Simulation summary

Pt2B (space group R-3m)
functional: rev-vdW-DF2
heat of formation: -0.20 eV per atom

SrIrO3 (131) (space group Cmcm)
functional: DFT (r2SCAN)
specific surface energy: 1.35 J/m2

Suzuki-type Li6MgBr8 (space group Fm-3m)
functional: DFT (r2SCAN)
absolute ratio of negative- to positive-Grüneisen mode contributions to thermal expansion at room temperature, calculated with r²SCAN: 0.00 %
classical-limit thermal pressure coefficient (r2SCAN): 3.46 MPa/K

Ti3SiC2 (10-12) (space group P63/mmc)
functional: DFT (r2SCAN)
electron work function: 3.49 eV
experiment: Ti3SiC2 (P63/mmc): work function 5.07 eV

HfSnO4 (space group P2/c), temperature: 300
functional: DFT (r2SCAN)
max. principal κL (300 K, BTE, r2SCAN): 18.73 W/(m K)
κL (avg., isotopically pure, 300 K, r2SCAN-BTE): 16.07 W/(m K)
4-phonon to total scattering rate ratio for heat-carrying modes (phonon BTE, r2SCAN, 300 K): 2.7 %
κ-weighted median phonon MFP (r2SCAN, BTE, 300 K): 77.2 nm
κL along a at room temperature (BTE, r2SCAN): 16.69 W/(m K)
b-axis κl at room temperature obtained by solving the BTE with the r²SCAN functional: 12.52 W/(m K)

Nb2SnB (0001) (space group P63/mmc)
functional: DFT (PBEsol)
specific surface energy: 1.98 J/m2

LuCoTe (space group F-43m)
functional: hybrid DFT (HSE06)
computed bandgap energy: 1.21 eV

gamma-Y2Si2O7, temperature: 300
functional: DFT (r2SCAN)
c-axis κ_lat at room temperature from first-principles Boltzmann transport (r²SCAN): 5.87 W/(m K)
experiment: Y2Si2O7 (C2/m): thermal conductivity 5.4 W/(m K) (295 K)

ZrWRe2N6 (space group Amm2), temperature: 300
functional: Boltzmann equation in PET-MAD, on a structure that the potential relaxed and DFT didn't
average κL at room temperature (MLIP, BTE): 37.10 W/(m K)
lattice thermal conductivity (LTC) along the highest-LTC direction, MLFF-based BTE, 300 K: 46.13 W/(m K)
MLIP-BTE phonon thermal conductivity at room temperature, minimised over all directions: 19.37 W/(m K)
ratio of κL along the most conductive direction to that along the least conductive at room temperature (Boltzmann transport, ML interatomic potential): 2.38
isotropic average of κl at room temperature in the absence of isotopic disorder (MLFF-based Boltzmann transport calculation): 39.25 W/(m K)
mean frequency-normalised phonon linewidth at room temperature from MLIP-based Boltzmann transport: 0.32 %

Na2TiSe3 (110) (space group C2/m)
functional: r2SCAN+rVV10
specific surface energy: 0.49 J/m2

CaCd2P2 (space group P-3m1)
functional: HSE06 with spin-orbit coupling where it matters, averaged at 300 K
HSE06 mean hole effective mass mh*: 0.57 mₑ

Th4CN3 (space group Pm-3m)
functional: DFT (r2SCAN)
net magnetic moment μ: 0.00 μB per atom